* zirconium trisulfide (P21/m, No. 11), uniaxial strain ε = -2% along [100]: HSE06+D3 theoretical bandgap energy 1.95 eV; vs experiment: unstrained ZrS3 (monoclinic, P21/m): optical gap = 2.17 eV (single crystal, optical transmission)
* zinc telluride (P42/mnm, No. 136): r2SCAN meta-GGA theoretical bandgap energy 1.90 eV; vs experiment: ZnTe (F-43m): band gap = 2.26 eV (298 K)
* KLaTl2I6 (R3, No. 146): r2SCAN meta-GGA theoretical bandgap energy 3.18 eV
* AgTlGeF6 (P312, No. 149), (0001) plane strained biaxially by -1.5%: r2SCAN meta-GGA theoretical bandgap energy 3.56 eV
* Al2B6N5P3 (P3m1): r2SCAN meta-GGA theoretical bandgap energy 0.47 eV
* In4GaP3Sb2 (R3m, No. 160), at p = 2 GPa: HISS theoretical bandgap energy 0.00 eV
* InGa6As5Sb2 (Imm2, No. 44), (001) plane strained biaxially by -2%: HSEsol theoretical bandgap energy 0.62 eV
* Ti6Cd2Cu (Fmmm): r2SCAN-L theoretical bandgap energy 0.00 eV
* γ-molybdenum monocarbide: HSE06 hybrid DFT theoretical bandgap energy 0.00 eV; vs experiment: MoC (phase not stated): band gap = 0 eV (a metal, no gap)
* SnGeSb2Se5 (R3m, No. 160): HSE06 hybrid DFT theoretical bandgap energy 0.16 eV
* β-silver aluminum oxide, -3.6% (001) biaxial strain, out-of-plane dimension fixed: HISS+SOC theoretical bandgap energy 3.33 eV; vs experiment: unstrained AgAlO2 (Pna21): band gap = 2.8 eV (powder)
* BaLaCu2Bi2 (P-3m1): revTPSS theoretical bandgap energy 0.00 eV
* PbGeSi8 (R3m, No. 160): HSE06 hybrid DFT theoretical bandgap energy 0.00 eV
* gallium monoxide (Immm, No. 71): DFT-LDA theoretical bandgap energy 1.96 eV
* LaTeF (R-3m): DFT-LDA theoretical bandgap energy 0.98 eV
* ErFe2Si2 (I4/mmm), +1% biaxial strain in the (001) plane: HSE06 hybrid DFT theoretical bandgap energy 0.00 eV